HSE06 run on gallium(II) sulfide, sheet finished: electron affinity = 3.14 eV
PBEsol run on iron platinum, (110) film, slab thickness ca. 11 Å, Miller indices {100} in the underlying cubic lattice, Si substitution at the outermost Fe positions finished: mean distance to the nearest neighbour = 2.597 Å, height between the outermost atoms = 9.540 Å, distance from a replaced site to the nearest atom of the rest of the film = 2.531 Å
PBEsol run on InGa2Sb3 (space group Cm), (010) surface, 13.5 Å film finished: calculated smallest direct gap = 0.643 eV
HSE06@PBE run on ZnCd₂Se₂Te (space group P3m1, trigonal), (112̄0)-oriented surface, film thickness 4.4 Å finished: calculated band gap = 2.78 eV
LDA run on graphite (C) (space group P63/mmc), sheet, 5 layers (remark: doubtful) finished: cleavage energy = 0.19 J/m2
r²SCAN run on titanium monosilicide (space group Cmmm, orthorhombic), (1 0 0)-oriented surface, film thickness 10.8 Å (remark: doubtful: it includes the strain energy of another functional's geometry) finished: surface energy = 1.53 J/m2
r²SCAN run on TiNbRu₄Al₂ (space group R3̄m, rhombohedral) (remark: doubtful: it includes the strain energy of another functional's geometry) finished: formation energy = -0.80 eV/atom
WC run on Na₂ZnHgH₆ (space group Fm3̄m, cubic) finished: bulk modulus = 53 GPa
HSE06 run on GeSiO₄ (space group P2₁2₁2, orthorhombic), (0 1 0)-oriented surface, film thickness 7.0 Å finished: electron affinity = 4.04 eV
PBE run on wurtzite CuCl (space group P63mc), (10-10) surface, 9.7 Å film finished: calculated smallest direct gap = 1.263 eV [measured: bulk CuCl (F-43m): band gap = 3.39 eV (low temperature, exciton energy plus binding energy, exciton spectroscopy)]
PBE run on Ga2Al2BP5 (space group Cm), neutral P-on-Ga antisite (site 2 of 2), 30-atom cell, from the pure elements finished: formation energy = 2.56 eV
HSE06@PBE run on Zn₂SSe (space group P3m1, trigonal), (112̄0)-oriented surface, film thickness 7.7 Å finished: calculated band gap = 3.57 eV
SevenNet-l3i5 (machine-learned potential) run on M'-yttrium tantalate, (0 1 0)-oriented surface, film thickness 5.4 Å finished: surface energy = 0.54 J/m2
PET-MAD-S 1.6+D3(BJ) (machine-learned potential) run on ZnGaPS (space group R3m, rhombohedral), (112̄0)-oriented surface, film thickness 5.7 Å finished: surface energy = 0.93 J/m2
PBE run on Na₂ReI₆ (space group R3̄, rhombohedral), sheet, 1L finished: magnetic moment = 0.33 μB/atom
PBE run on Cd₆Zn₃HgSe₂Te₈ (space group C2, monoclinic) (remark: doubtful: it relaxed to a cell whose proportions differ from the given one's by over 8%) finished: electron effective mass = 0.04 m_e
LDA run on zinc-blende aluminum phosphide, (1 1 0)-oriented surface, film thickness 11.6 Å finished: electron affinity = 4.73 eV
PBEsol run on Pb₂CGe (space group R3m, rhombohedral), (112̄0)-oriented surface, film thickness 4.1 Å finished: ionization potential = 4.46 eV
PBE+D3(BJ) run on WMoS₃Se (space group Pm, monoclinic) finished: formation energy = -0.89 eV/atom
SevenNet-0 (machine-learned potential) run on CrSi2 (space group P6422) finished: formation energy = -0.41 eV/atom [measured: formation enthalpy = -80 kJ/mol, or -0.276 eV/atom (298 K)]
LDA run on SnHgS2 (space group R3m), sheet, 3 layers (remark: doubtful) finished: work function = 6.39 eV
r²SCAN run on antifluorite dicalcium germanide, neutral calcium interstitial, cell size N_atoms = 48 (remark: doubtful: the moment doesn't fit the electron count, so bands are partly filled on this k-mesh) finished: calculated widest gap near the Fermi level = 0.414 eV, calculated gap between filled and empty levels = 0.000 eV
SevenNet-l3i5 (machine-learned potential) run on zirconium nitride (space group Immm, orthorhombic) finished: volume = 12.3 Å³/atom [measured: ZrN (Fm-3m): volume = 11.99 Å³/atom (diffraction)]
PBEsol run on Pb₃Sn₂SSe₄ (space group R3m, rhombohedral), (112̄0)-oriented surface, film thickness 8.5 Å finished: electron affinity = 3.67 eV
PBE run on SnGe₄CSi₁₄ (space group P1, triclinic) finished: bulk modulus = 84 GPa
PBEsol run on KMgAs (space group P63mc), Sb substituting for Mg, 1 in 8 (remark: doubtful: the moment doesn't fit the electron count, so bands are partly filled on this k-mesh) finished: net spin moment of the cell = 0.666 μB, largest spin moment on one atom = 0.110 μB
r²SCAN run on TaWN2 (space group Pmm2), Sb substituting for W, 25% Sb finished: density of states within about 0.4 eV of the Fermi level = 0.307 states/eV per atom
PBEsol run on TiVSi₄ (space group P2₁/m, monoclinic), molybdenum dopant on a vanadium site, 1 of 4 replaced (remark: doubtful: it includes the strain energy of another functional's geometry) finished: substitution energy = 0.51 eV
PBE run on Hf₂Zr₃C₂N₃ (space group Immm, orthorhombic), (0 1 0)-oriented surface, film thickness 9.1 Å finished: density of states within about 0.2 eV of the Fermi level = 0.169 states/eV per atom
rSCAN run on ZrNbCN (space group P4/mmm, tetragonal), (1 1 0)-oriented surface, film thickness 4.6 Å finished: work function = 2.83 eV
PBE run on BiMn₂SbO₆ (space group R3, rhombohedral), cadmium dopant on a manganese site (site 1 of 2), 1 of 6 replaced finished: substitution energy = 1.46 eV
PBE run on GeBi₂Te₄ (space group R3m, rhombohedral), sheet, 1L (remark: doubtful) finished: ionization potential = 4.63 eV